First-principles data

Task: estimate the r2SCAN meta-GGA result for Ra₃CoC₃N₃ in P6₃/m.
Answer: elastic shear modulus 23 GPa and tensile modulus 59 GPa

Q: What does r2SCAN meta-GGA give for B1 lanthanum monoarsenide?
A: The mean atomic volume is 29.8 Å³/atom.
As measured, it has a volume of 29.09 Å³/atom (diffraction).

Task: estimate the r2SCAN meta-GGA result for ordered CdSiAs₀.₅P₁.₅ in C2.
Answer: density 4.27 g/cm3, E_hull (compound itself excluded from the hull) 3 meV atom⁻¹ and E_coh per atom 3.33 eV/atom

Task: estimate the HSE06 hybrid DFT result for In₂SrN₂ in R3̄m.
Answer: theoretical minimum direct band gap 1.07 eV

Q: What does r2SCAN meta-GGA give for ilmenite-type LN in R3̄?
A: The a-axis lattice thermal conductivity at 300 K (r2SCAN, phonon BTE) is 3.21 W m-1 K-1, the BTE-calculated b-direction phonon thermal conductivity κ_ph at 300 K in r2SCAN is 3.21 W m-1 K-1, the κ_L along c at 300 K (r2SCAN-BTE) is 2.36 W m-1 K-1, the phonon mean free path at which the normalized cumulative κ_L reaches 0.5 (BTE with r2SCAN, T = 300 K) is 8.9 nm, the isotropic average of the lattice thermal conductivity tensor at 300 K without isotopic disorder (phonon Boltzmann equation, r2SCAN meta-GGA) is 2.93 W m-1 K-1 and the four-phonon scattering fraction for heat-carrying modes at 300 K from the Boltzmann transport equation with r2SCAN is 16.1 %.
Experiment gives LiNbO3 (R3c) a thermal conductivity of 4.5 W/(m K) (single crystal, in the basal plane, 300 K) and a thermal conductivity of 4.4 W/(m K) (single crystal, along c, 300 K).

Q: What does r2SCAN+rVV10 give for AlNd₃Se₆ in Cmc2₁?
A: The formation energy from the elements is -1.91 eV/atom.

Q: What does r2SCAN meta-GGA give for MoHfN₂ in Pnma?
A: The square root of the Fermi-surface average of v_F² is 3.85 10⁵ m/s, the plasma frequency ω_p along a is 2.76 eV, the plasma frequency ω_p along b is 3.80 eV and the unscreened plasma frequency along c is 2.53 eV.

Task: estimate the r2SCAN meta-GGA result for TaFeMn₂O₆ in R3.
Answer: magnetic moment 0.00 μB/atom

Q: What does r2SCAN+rVV10 give for TiGeTe₆ (100) in C2/m?
A: The E_surf is 0.17 J/m².

Task: estimate the r2SCAN+U result for MnNi₃Nd₄O₁₂ in P1̄.
Answer: density 7.35 g/cm3 and E_hull (compound itself excluded from the hull) 0 meV atom⁻¹

Q: What does DFT (PBEsol) give for TlCaSr (201) in Pnma?
A: The work function is 2.83 eV.

Q: What does r2SCAN meta-GGA give for Nb₂ScK₃O₈ in P3̄m1?
A: The minimum optical vibrational frequency is 20 cm-1 and the negative-permittivity bandwidth in the 770–1250 cm⁻¹ range is 62.3 cm-1.